Simulation summary

hexagonal Ru$_3$Co (#194)
functional: r2SCAN
incompressibility: 289 GPa

rhombohedral GaS (#166)
functional: r²SCAN+rVV10
average volume per atom: 21.6 A^3/atom
measured: GaS (P63/mmc): volume = 21.57 Å³/atom (diffraction)